Simulation summary

Crystal, Space group, Theory, Mean atomic volume [Å3/atom], experimental value
C14H6Mn2O6, P-1, HSE06+D3, 12.1, "volume = 12.14 Å³/atom (150 K, diffraction)"